formula & space group & case & theory & result & expt. \\
\hline
Cd$_{5}$TeSe$_{4}$ & P3m1 & - & HSE & calculated bandgap 0.8 eV & CdSe0.8Te0.2 (alloy, P63mc): band gap = 1.56 eV (film, optical absorption) \\
Sr2RuH6 & Fm-3m & - & r²SCAN & direction-averaged CLTE at 300 K (full QHA with r2SCAN) 18.4 ×10⁻⁶ K⁻¹; fraction of the positive contribution to thermal expansion canceled by modes with negative Grüneisen parameters at 300 K (r2SCAN) 0.00 % & - \\
RhPt$_{5}$ & P4/mmm & - & r²SCAN & heat of formation 0.0 eV atom⁻¹ & - \\
Heusler LiNi2Ge & Fm-3m & (111) surface, no spin & r²SCAN & γ$_{surf}$ 1.3 J m⁻² & - \\
BaCa$_{2}$As$_{2}$ & P$\bar{3}$m1 & - & AFQMC on cohesion (with the RPA's size correction) & AFQMC cohesive energy 3.586 eV atom⁻¹; fraction of the cohesive energy due to electron correlation 36 % & - \\
CeSb & Fm-3m & - & r²SCAN & crystal density 6.37 g/cc; energy above the lowest-energy combination of other phases -232 meV atom⁻¹; cohesive energy 4.67 eV atom⁻¹; density of states at the Fermi level 0.31 per eV per atom & - \\
InAsO3 & Pnma & - & HSE & calculated bandgap 3.3 eV & - \\
A15 Nb$_{3}$Ga & Pm$\bar{3}$n & (211) slab & GGA-PBEsol & γ$_{surf}$ 2.1 J m⁻² & - \\
TlTmTe$_{2}$ & R$\bar{3}$m & - & HSE06+D3 & crystal density 8.20 g/cc; energy above the lowest-energy combination of other phases -50 meV atom⁻¹ & density = 7.58 g/cm³ (α-NaFeO2 type, X-ray density) \\
Mg$_{2}$ZnN$_{2}$ & I4/mmm & - & diffusion Monte Carlo on cohesion (with LDA's fixed nodes) & DMC cohesive energy 3.29 eV atom⁻¹ & - \\
Cs3AuGe4 & Pmmn & - & HSE & calculated bandgap 1.3 eV & - \\
NaSrAs & P$\bar{6}$2m & - & diffusion Monte Carlo on cohesion (with LDA's fixed nodes) & DMC cohesive energy 2.94 eV atom⁻¹ & - \\
wurtzite-stannite Cu$_{2}$HgSiS$_{4}$ & - & - & HSE06 with spin-orbit coupling & minimum direct gap minus fundamental gap from HSE06 with spin-orbit coupling 0.00 eV; SOC-induced band gap narrowing (HSE06) 0.00 eV & - \\
InAsTe$_{3}$ & R3m & - & vdW-DF-cx & crystal density 6.64 g/cc; energy above the lowest-energy combination of other phases 10 meV atom⁻¹ & - \\
BeIn2Te4 & I-4 & (101) surface & r2SCAN+rVV10 & γ$_{surf}$ 0.5 J m⁻² & - \\
cubic Laves phase ZrMo$_{2}$ & - & (111) slab & r²SCAN & E$_{vac}$ − E$_{F}$ 3.1 eV & - \\
Sr$_{5}$Cr$_{5}$O$_{14}$ & R$\bar{3}$m & - & r2SCAN+U & crystal density 5.07 g/cc; energy above the lowest-energy combination of other phases 19 meV atom⁻¹; density of states at the Fermi level 0.39 per eV per atom & - \\
Ag$_{5}$V$_{12}$O$_{32}$ & Cm & - & HSE & calculated bandgap 0.0 eV & - \\
ScPd$_{2}$Si$_{2}$ & I4/mmm & - & r²SCAN & crystal density 6.51 g/cc; energy above the lowest-energy combination of other phases -4 meV atom⁻¹; cohesive energy 5.15 eV atom⁻¹; density of states at the Fermi level 0.51 per eV per atom & - \\
gallium oxide & Cc & - & r²SCAN & V/N 14 A^3/atom & Ga2O3 (C2/m): volume = 10.44 Å³/atom (273 K, diffraction) \\
Zn$_{2}$V$_{4}$O$_{9}$ & P$\bar{1}$ & - & r2SCAN+U & heat of formation -2.3 eV atom⁻¹ & - \\
MnBO$_{3}$ & C2/c & - & HSE & maximum on-site magnetic moment 3.32 μB; magnetic polarization J 0.00 T; energy gain of the FM state over the most stable alternative spin configuration -11 meV per magnetic atom & - \\
Ti$_{5}$Ga$_{3}$O & P6$_{3}$/mcm & - & r²SCAN & crystal density 5.94 g/cc; energy above the lowest-energy combination of other phases -16 meV atom⁻¹; cohesive energy 4.93 eV atom⁻¹; density of states at the Fermi level 0.52 per eV per atom & - \\
orthorhombic Sr2Si & Pnma & (001) surface & r²SCAN & ionization energy 2.5 eV & - \\